## Si$_2$GeSn [Pmm2, orthorhombic], +1% biaxial strain in the (001) plane
DFT-PBE results
energy relative to the unstrained structure: 1.779 meV/atom
average in-plane stress (σ$_{xx}$ + σ$_{yy}$)/2 (tensile > 0): 1.130 GPa

## WZ AlAs, on the lattice of GaAs
MACE-MPA-0 (machine-learned potential) results
remark: without LO-TO splitting
ω$_{max}$(Γ): 323 1/cm
lab value: unstrained AlAs (zinc blende, F-43m): highest zone-centre phonon 363 cm⁻¹ (Raman)

## RbBH$_8$O$_7$ [P$\bar{1}$, triclinic]
HSE06@PBE results
theoretical bandgap: 6.18 eV

## BP [P$\bar{6}$m2, hexagonal]
DFT-PBE results
heat of formation: 0.87 eV per atom
lab value: BP (phase not stated): formation enthalpy -27.6 kcal/mol, or -0.598 eV/atom (298 K, crystalline, fluorine bomb calorimetry)

## wurtzite CdS [P63mc], -0.8% biaxial strain in the (0001) plane
DFT (LDA) results
energy relative to the unstrained structure: 0.974 meV/atom
average in-plane stress (σ$_{xx}$ + σ$_{yy}$)/2 (tensile > 0): -0.801 GPa

## AlB2-type YB$_2$, +2.4% biaxial strain in the (0001) plane, other dimensions held
DFT-PBE results
density of states within about 0.2 eV of the Fermi energy: 0.315 states/eV per atom
average Fermi velocity: 6.027 10⁵ m/s
energy relative to the unstrained structure: 16.57 meV/atom
average in-plane stress (σ$_{xx}$ + σ$_{yy}$)/2 (tensile > 0): 9.239 GPa

## FeIn$_2$ [Fmmm, orthorhombic]
DFT-PBE results
heat of formation: 0.11 eV per atom

## ZrTiN2 [P4/mmm]
DFT-r2SCAN results
density of states within about 0.2 eV of the Fermi energy: 0.407 states/eV per atom
average Fermi velocity: 7.417 10⁵ m/s

## NiSi [Pmmn], +2.4% biaxial strain in the (001) plane
DFT-PBE results
lattice parameter along the a axis: 3.104 Å
cell length b: 3.357 Å
c: 4.657 Å
density: 5.939 g/cm3
average nearest-neighbor distance ⟨d$_{NN}$⟩: 2.327 Å
minimum distance from Ni to its nearest neighbors: 2.327 Å
lab value: NiSi (Pmmn): a = 3.027 Å (powder XRD, on the paper's own axes); unstrained NiSi (B31 (MnP type), Pnma): density 5.86 g/cm³

## HfZrTi$_2$Se$_8$ [Pmm2, orthorhombic]
MACE-MPA-0 (machine-learned potential) results
V/N: 21.9 Å^3/atom

## wurtzite InP [P63mc]
DFT-r2SCAN results
C33: 136.5 GPa
C44: 28.56 GPa

## tetragonal rutile VO$_2$, +1.6% biaxial strain in the (001) plane
DFT-PBEsol results
lattice parameter along the a axis: 4.612 Å
c: 2.775 Å
density: 4.666 g/cm3
average nearest-neighbor distance ⟨d$_{NN}$⟩: 1.908 Å
minimum distance from V to its nearest neighbors: 1.908 Å
longest V–neighbour distance in the first coordination sphere: 1.951 Å
lab value: unstrained VO2 (C4 (rutile type), P42/mnm): density 4.65 g/cm³; unstrained VO2 (rutile, P42/mnm): a = 4.55, c = 2.86 Å (high-temperature phase, above 68 C)